compound & space group & theory & result & expt. \\
\hline
tetragonal Cu4Pt5W & P4/mmm & EAM (force field) & stiffness matrix element C44 79.73 GPa; Poisson's ratio from the Hill-averaged bulk and shear moduli 0.376; longitudinal sound velocity v_l (polycrystalline) 3.909 km s⁻¹; shear sound speed (polycrystalline) 1.743 km s⁻¹; Debye characteristic temperature from elastic data 245.5 K & - \\
Ag3Ga2AlS6 & I-4 & PET-OMat-S+D3(BJ) (machine-learned potential) & stiffness matrix element C44 21.92 GPa; maximum zone-centre vibrational frequency of the computational cell 457.5 1/cm; Poisson's ratio from the Hill-averaged bulk and shear moduli 0.380; longitudinal sound velocity v_l (polycrystalline) 4.559 km s⁻¹; shear sound speed (polycrystalline) 2.009 km s⁻¹; Debye characteristic temperature from elastic data 244.4 K & - \\
tetragonal CuPdHf & I4mm & PET-OMat-S (machine-learned potential) & stiffness matrix element C44 60.26 GPa; Poisson's ratio from the Hill-averaged bulk and shear moduli 0.328 & - \\
tetragonal SnTiO3 & P4mm & PET-MAD-S 1.6+D3(BJ) (machine-learned potential) & stiffness matrix element C44 31.23 GPa; Poisson's ratio from the Hill-averaged bulk and shear moduli 0.246; longitudinal sound velocity v_l (polycrystalline) 4.594 km s⁻¹; shear sound speed (polycrystalline) 2.667 km s⁻¹; Debye characteristic temperature from elastic data 374.1 K & - \\
La4InTe3 & I4/mmm & MACE-MPA-0 (machine-learned potential) & stiffness matrix element C44 10.95 GPa; Poisson's ratio from the Hill-averaged bulk and shear moduli 0.295; longitudinal sound velocity v_l (polycrystalline) 3.527 km s⁻¹; shear sound speed (polycrystalline) 1.903 km s⁻¹; Debye characteristic temperature from elastic data 194.3 K & - \\
BaGeAs2 & I-42d & PBEsol & stiffness matrix element C44 13.71 GPa; Poisson's ratio from the Hill-averaged bulk and shear moduli 0.316; longitudinal sound velocity v_l (polycrystalline) 3.521 km s⁻¹; shear sound speed (polycrystalline) 1.827 km s⁻¹; Debye characteristic temperature from elastic data 201.9 K & - \\
L12 Fe3Ga & Pm-3m & r2SCAN & stiffness matrix element C44 129.0 GPa; largest on-site spin moment 2.554 Bohr magnetons; Poisson's ratio from the Hill-averaged bulk and shear moduli 0.350 & Fe3Ga (Fm-3m): ordered moment 1.7 μB (for Fe) \\
tetragonal ordered KNaSe0.5Te0.5 & P4mm & PET-OMat-S (machine-learned potential) & stiffness matrix element C44 10.17 GPa; Poisson's ratio from the Hill-averaged bulk and shear moduli 0.258; longitudinal sound velocity v_l (polycrystalline) 3.369 km s⁻¹; shear sound speed (polycrystalline) 1.924 km s⁻¹; Debye characteristic temperature from elastic data 198.8 K & - \\
trigonal KFr2I3 & P-3m1 & SG4 & stiffness matrix element C44 7.33 GPa; Poisson's ratio from the Hill-averaged bulk and shear moduli 0.295; longitudinal sound velocity v_l (polycrystalline) 1.829 km s⁻¹; shear sound speed (polycrystalline) 0.986 km s⁻¹; Debye characteristic temperature from elastic data 86.39 K & - \\
HfTa5Mo4 & P4/mmm & SevenNet-l3i5 (machine-learned potential) & stiffness matrix element C44 39.82 GPa; Poisson's ratio from the Hill-averaged bulk and shear moduli 0.405; longitudinal sound velocity v_l (polycrystalline) 4.186 km s⁻¹; shear sound speed (polycrystalline) 1.670 km s⁻¹; Debye characteristic temperature from elastic data 216.6 K & - \\
Na2TaBiO6 & R3 & MACE-MPA-0 (machine-learned potential) & stiffness matrix element C44 38.62 GPa; Poisson's ratio from the Hill-averaged bulk and shear moduli 0.296 & - \\
hexagonal NiMg2Si & P6_3/mmc & PET-OMat-S (machine-learned potential) & stiffness matrix element C44 67.06 GPa; Poisson's ratio from the Hill-averaged bulk and shear moduli 0.171; longitudinal sound velocity v_l (polycrystalline) 6.897 km s⁻¹; shear sound speed (polycrystalline) 4.346 km s⁻¹; Debye characteristic temperature from elastic data 566.8 K & - \\
tetragonal Al5CuPtCo & P4mm & MACE-MPA-0 (machine-learned potential) & stiffness matrix element C44 26.76 GPa; Poisson's ratio from the Hill-averaged bulk and shear moduli 0.367; longitudinal sound velocity v_l (polycrystalline) 5.159 km s⁻¹; shear sound speed (polycrystalline) 2.364 km s⁻¹; Debye characteristic temperature from elastic data 329.1 K & - \\
trigonal Ir5Ru9 & P3m1 & PET-OMat-S (machine-learned potential) & stiffness matrix element C44 118.3 GPa; Poisson's ratio from the Hill-averaged bulk and shear moduli 0.284 & - \\
hexagonal Ga2Pt3Ca & P6/mmm & SevenNet-0 (machine-learned potential) & stiffness matrix element C44 33.96 GPa; Poisson's ratio from the Hill-averaged bulk and shear moduli 0.390; longitudinal sound velocity v_l (polycrystalline) 4.072 km s⁻¹; shear sound speed (polycrystalline) 1.729 km s⁻¹; Debye characteristic temperature from elastic data 220.4 K & - \\
CaMgAu2 & R-3m & PET-OMAD-S (machine-learned potential) & stiffness matrix element C44 24.71 GPa; Poisson's ratio from the Hill-averaged bulk and shear moduli 0.280; longitudinal sound velocity v_l (polycrystalline) 2.900 km s⁻¹; shear sound speed (polycrystalline) 1.604 km s⁻¹; Debye characteristic temperature from elastic data 192.2 K & - \\
rhombohedral LuFrS2 & R-3m & r2SCAN & stiffness matrix element C44 26.48 GPa; Poisson's ratio from the Hill-averaged bulk and shear moduli 0.241; longitudinal sound velocity v_l (polycrystalline) 3.593 km s⁻¹; shear sound speed (polycrystalline) 2.100 km s⁻¹; Debye characteristic temperature from elastic data 226.6 K & - \\
tetragonal Al4NiIrRu4 & P4mm & SevenNet-0 (machine-learned potential) & stiffness matrix element C44 73.41 GPa; Poisson's ratio from the Hill-averaged bulk and shear moduli 0.374; longitudinal sound velocity v_l (polycrystalline) 5.443 km s⁻¹; shear sound speed (polycrystalline) 2.445 km s⁻¹; Debye characteristic temperature from elastic data 345.6 K & - \\
tetragonal Ag6Ba2As5 & I4/mmm & SevenNet-l3i5 (machine-learned potential) & stiffness matrix element C44 15.82 GPa; Poisson's ratio from the Hill-averaged bulk and shear moduli 0.379; longitudinal sound velocity v_l (polycrystalline) 3.376 km s⁻¹; shear sound speed (polycrystalline) 1.489 km s⁻¹; Debye characteristic temperature from elastic data 174.8 K & - \\
tetragonal NiNb & P4/nmm & MACE-MPA-0 (machine-learned potential) & stiffness matrix element C44 65.12 GPa; Poisson's ratio from the Hill-averaged bulk and shear moduli 0.358 & - \\
trigonal PdLiRbF6 & P312 & PET-MAD-S 1.6 (machine-learned potential) & stiffness matrix element C44 14.45 GPa; Poisson's ratio from the Hill-averaged bulk and shear moduli 0.296; longitudinal sound velocity v_l (polycrystalline) 3.625 km s⁻¹; shear sound speed (polycrystalline) 1.950 km s⁻¹; Debye characteristic temperature from elastic data 256.3 K & - \\
tetragonal Ni2PtFe6Mn & P4mm & SevenNet-0 (machine-learned potential) & stiffness matrix element C44 92.49 GPa; Poisson's ratio from the Hill-averaged bulk and shear moduli 0.332 & - \\
tetragonal RhScLaSi2 & I-4m2 & MACE-MPA-0 (machine-learned potential) & stiffness matrix element C44 57.41 GPa; Poisson's ratio from the Hill-averaged bulk and shear moduli 0.301 & - \\
rhombohedral ordered Cd0.25Hg0.75Se0.75Te0.25 & R3m & PBEsol & stiffness matrix element C44 12.06 GPa; Poisson's ratio from the Hill-averaged bulk and shear moduli 0.369; longitudinal sound velocity v_l (polycrystalline) 3.002 km s⁻¹; shear sound speed (polycrystalline) 1.368 km s⁻¹; Debye characteristic temperature from elastic data 147.4 K & - \\
tetragonal Ga3VHf4 & I4/mcm & SevenNet-0 (machine-learned potential) & stiffness matrix element C44 16.77 GPa; Poisson's ratio from the Hill-averaged bulk and shear moduli 0.428; longitudinal sound velocity v_l (polycrystalline) 3.674 km s⁻¹; shear sound speed (polycrystalline) 1.301 km s⁻¹; Debye characteristic temperature from elastic data 166.8 K & - \\
tetragonal InPtMg & I4mm & MACE-MPA-0 (machine-learned potential) & stiffness matrix element C44 50.95 GPa; Poisson's ratio from the Hill-averaged bulk and shear moduli 0.361 & - \\
trigonal Al3Cu8Ru & P3m1 & MACE-MPA-0 (machine-learned potential) & stiffness matrix element C44 37.23 GPa; Poisson's ratio from the Hill-averaged bulk and shear moduli 0.376 & - \\
hexagonal Sn3Pd2RuMg3 & P-62m & PET-MAD-S 1.6 (machine-learned potential) & stiffness matrix element C44 46.23 GPa; Poisson's ratio from the Hill-averaged bulk and shear moduli 0.294; longitudinal sound velocity v_l (polycrystalline) 4.408 km s⁻¹; shear sound speed (polycrystalline) 2.380 km s⁻¹; Debye characteristic temperature from elastic data 299.8 K & - \\
Ba2CaMg3 & P4/mmm & MACE-MPA-0 (machine-learned potential) & stiffness matrix element C44 16.78 GPa; Poisson's ratio from the Hill-averaged bulk and shear moduli 0.216 & - \\
rhombohedral In5N2As2Sb & R3m & PET-OMAD-S (machine-learned potential) & stiffness matrix element C44 18.53 GPa; Poisson's ratio from the Hill-averaged bulk and shear moduli 0.350; empirical Vickers hardness estimate 3.217 GPa; longitudinal sound velocity v_l (polycrystalline) 3.886 km s⁻¹; shear sound speed (polycrystalline) 1.867 km s⁻¹; Debye characteristic temperature from elastic data 217.4 K & - \\
tetragonal Cu3Pt4W & I4/mmm & PET-OMat-S (machine-learned potential) & stiffness matrix element C44 89.28 GPa; Poisson's ratio from the Hill-averaged bulk and shear moduli 0.335; longitudinal sound velocity v_l (polycrystalline) 4.252 km s⁻¹; shear sound speed (polycrystalline) 2.118 km s⁻¹; Debye characteristic temperature from elastic data 291.4 K & - \\
CoOsF6 & R-3 & CHGNet 0.3.0 (machine-learned potential) & stiffness matrix element C44 25.42 GPa; Poisson's ratio from the Hill-averaged bulk and shear moduli 0.228; longitudinal sound velocity v_l (polycrystalline) 3.079 km s⁻¹; shear sound speed (polycrystalline) 1.829 km s⁻¹; Debye characteristic temperature from elastic data 252.7 K & - \\